{"formula": "AgCoCu4 (110)", "sg": "P4mm, no. 99", "case": "3.7 Å thick", "xc": "r2SCAN+rVV10", "remark": "doubtful", "WF [eV]": 4.7}
{"formula": "ScTiNi2", "sg": "P4/mmm", "xc": "HISS", "density of states N(E) averaged over approximately EF ± 0.4 eV [states/eV per atom]": 0.523}
{"formula": "Ga2Mg3Rh (010)", "sg": "Immm, no. 71", "case": "8.8 Å thick", "xc": "HISS", "remark": "doubtful: it includes the strain energy of another functional's geometry", "surface energy per unit area [J/m²]": 1.0}
{"formula": "RhSn2", "sg": "I4/mcm, no. 140", "case": "In incorporated on the Sn sublattice, substituted fraction x = 1/16", "xc": "SevenNet-0 (machine-learned potential)", "ΔE_sub [eV]": 0.0}
{"formula": "V18Cu2NiP3", "sg": "P3", "xc": "r2SCAN", "formation energy per atom [eV per atom]": -0.4}
{"formula": "TiTa8", "sg": "I4/mmm", "case": "(100) surface, 14.7 Å film", "xc": "PET-MAD-S 1.6 (machine-learned potential)", "surface energy per unit area [J/m²]": 2.8}
{"formula": "CdHg4Te5", "sg": "I-4m2", "lab value": "Hg0.8Cd0.2Te (alloy, F-43m): highest zone-centre phonon 152 cm⁻¹ (film, 300 K, far-infrared reflectivity)", "xc": "Stillinger-Weber (force field)", "remark": "without LO-TO splitting", "ω_max(Γ) [cm^-1]": 193}
{"formula": "Ag2CaIn", "case": "(10-10) film, slab thickness of about 8 Å, surface indexed in the ordered cell", "xc": "HISS", "calculated bandgap energy [eV]": 0.0}
{"formula": "As2Ga3Sb", "sg": "Cmc21, no. 36", "xc": "PET-OMat-S (machine-learned potential)", "volume [Å^3/atom]": 26}
{"formula": "2H-YCuO2", "sg": "P63/mmc", "case": "Pb substituting for Y, 1 in 8", "xc": "r2SCAN", "remark": "doubtful", "total spin magnetic moment of the cell [μ_B]": 0.125, "max. atomic spin moment ms [μ_B]": 0.017}
{"formula": "Bi3Mg8Pt2", "sg": "Cmmm, no. 65", "case": "neutral Pt vacancy, 26-atom host supercell, chemical potentials taken from the elemental phases", "xc": "SevenNet-0 (machine-learned potential)", "ΔEf [eV]": 3.0}
{"formula": "Ca2In2Bi3", "case": "(001) film, about 10 Å thick ({0001} on the underlying hexagonal axes), with Tl for the outermost In", "xc": "PBEsol", "density of states N(E) averaged over approximately EF ± 0.2 eV [states/eV per atom]": 0.372}
{"formula": "AuLa2MnN", "sg": "P4/mmm, no. 123", "case": "neutral La vacancy, 30-atom host supercell, chemical potentials taken from the elemental phases", "xc": "PBEsol", "remark": "doubtful", "ΔEf [eV]": 2.9}
{"formula": "BaCu2Sb2", "sg": "P4/nmm", "case": "neutral Sb vacancy (4-fold site), 30-atom cell, from the pure elements", "xc": "MACE-MPA-0 (machine-learned potential)", "ΔEf [eV]": 0.8}
{"formula": "OTiZr", "sg": "P3m1, no. 156", "xc": "PBEsol+U", "calculated bandgap energy [eV]": 0.0}
{"formula": "La2MgO4 (110)", "sg": "Cmce, no. 64", "case": "7.5 Å thick", "xc": "PBEsol", "ionisation energy [eV]": 4.6}
{"formula": "baryte-type caesium permanganate (001)", "case": "4.0 Å thick", "xc": "HISS+SOC", "E_vac − E_CBM [eV]": 4.6}
{"formula": "Pb3S5Zn2", "sg": "Cm, no. 8", "xc": "r2SCAN", "lattice constant a [Å]": 6.916, "unit-cell parameter b [Å]": 3.993, "lattice constant c [Å]": 17.95}
{"formula": "Ag13In3", "sg": "Amm2, no. 38", "case": "Si incorporated on the In sublattice (next to 11 Ag and 1 In), substituted fraction x = 1/6", "xc": "HSE06", "density of states N(E) averaged over approximately EF ± 0.4 eV [states/eV per atom]": 0.234}
{"formula": "AuBaO2 (11-20)", "sg": "P63/mmc, no. 194", "case": "6.3 Å thick", "xc": "r2SCAN", "WF [eV]": 4.5}
{"formula": "C3MoTi3 (001)", "sg": "Cmcm, no. 63", "case": "4.3 Å thick", "xc": "HSE12s", "remark": "doubtful", "E_vac − E_CBM [eV]": 3.7}
{"formula": "MoTa (100)", "sg": "P4/nmm, no. 129", "case": "4.8 Å thick", "xc": "PBEsol", "WF [eV]": 3.9}
{"formula": "Cd4ZnSeTe4", "sg": "R3m", "xc": "SevenNet-0 (machine-learned potential)", "volume [Å^3/atom]": 34}
{"formula": "Pd2Cu9Au3", "sg": "I4/mmm", "xc": "SevenNet-l3i5 (machine-learned potential)", "volume [Å^3/atom]": 15}
{"formula": "2H-copper(I) aluminate", "case": "Bi incorporated on the Cu sublattice, substituted fraction x = 1/8", "xc": "HSE06", "remark": "doubtful: it includes the strain energy of another functional's geometry", "ΔE_sub [eV]": 2.0}
{"formula": "In2Rh2Sn", "case": "(10-10) film, thickness ≈ 8 Å, indices referred to the ordered cell, Pb substituted for the outermost In", "xc": "HSEsol+SOC", "WF [eV]": 4.3}
{"formula": "CuIrNi6", "sg": "P4/mmm, no. 123", "case": "Zn incorporated on the Ir sublattice, substituted fraction x = 1/4", "xc": "r2SCAN", "lattice constant a [Å]": 3.551, "lattice constant c [Å]": 7.044, "average of the 12 shortest interatomic distances from the doping site [Å]": 2.511, "change in cell volume per atom [%]": -0.707}
{"formula": "beta-tellurium(VI) oxide", "case": "Mn incorporated on the Te sublattice, 6.25% Mn-doped", "xc": "PBEsol", "calculated energy gap between occupied and unoccupied states [eV]": 0.000}
{"formula": "C3Si2Ti", "sg": "Cm, no. 8", "xc": "ωB97X", "calculated widest DOS gap near the Fermi level EF [eV]": 6.856, "calculated energy gap between occupied and unoccupied states [eV]": 6.856}
{"formula": "In4Ir6ScZr3", "sg": "Pm, no. 6", "xc": "MACE-MPA-0 (machine-learned potential)", "volume [Å^3/atom]": 19}
{"formula": "BaGa5Zn2", "sg": "Immm, no. 71", "xc": "PET-MAD-S 1.6 (machine-learned potential)", "formation energy per atom [eV per atom]": -0.3}
{"formula": "orthorhombic tungsten monophosphide", "case": "Br incorporated on the P sublattice, substituted fraction x = 1/16", "xc": "PET-OMAD-S (machine-learned potential)", "ΔE_sub [eV]": 3.6}